Q: What does PBEsol give for Zn2CdSSe2 (I-4m2, tetragonal) (remark: without LO-TO splitting)?
A: The highest Γ-point phonon frequency is 284 1/cm.

Q: What does AM05 give for HgMgS2 (Pmc2_1, orthorhombic) (remark: doubtful: it includes the strain energy of another functional's geometry)?
A: The ΔEf is -0.73 eV per atom.

Task: estimate the HSE06 result for SnHgSr (P6_3mc, hexagonal) (-2% uniaxial strain along [0001]).
Answer: minimum optical phonon frequency ω_min at the Γ point (imaginary modes negative) 52.68 1/cm

Q: What does rVV10 give for Au3SF2 (Immm) (+2.4% uniaxial strain along [100], other dimensions held)?
A: The density of states within about 0.2 eV of the Fermi energy is 0.282 states/eV per atom, the ΔE vs. the undeformed cell is 3.112 meV per atom and the stress along the uniaxial loading direction (positive for tension) is 2.382 GPa.

Task: estimate the GAM result for HgZnSe2 (I-42d) (at 4.5 GPa).
Answer: minimum optical phonon frequency ω_min at the Γ point (imaginary modes negative) 28.34 1/cm

Q: What does r2SCAN give for GeTiO3 (R-3)?
A: The average volume per atom is 14.4 Å³ per atom.

Q: What does LDA give for rocksalt magnesia?
A: The static εr is 9.3.
When it is measured, the static permittivity is 9.65 (periclase, at 1 MHz).

Task: estimate the LDA result for AgZn3 (Cmmm, orthorhombic).
Answer: density of states within about 0.2 eV of the Fermi energy 0.240 states/eV per atom and average electron speed at the Fermi level 10.97 10⁵ m/s

Task: estimate the r2SCAN result for InTl2KF4 (Pm, monoclinic).
Answer: calculated density 6.258 g/cc, mean nearest-neighbor separation 2.378 Å, a-axis lattice constant 5.654 Å, length of lattice vector b 4.966 Å, unit cell dimension c 6.062 Å and cell angle beta (conventional cell) 95.33 °

Q: What does PBEsol give for SnZrC2 (P3m1, trigonal)?
A: The ΔEf is 0.30 eV per atom.

Task: estimate the SCAN result for ThO2 (Fm-3m) (at 6 GPa).
Answer: average volume per atom 14.2 Å³ per atom
Measurements on ThO2 (Fm-3m) at ambient pressure find a volume of 14.57 Å³/atom (diffraction).

Q: What does r2SCAN give for Ga2BaTe4 (P4/nbm, tetragonal)?
A: The effective mass of electrons is 0.25 m_0.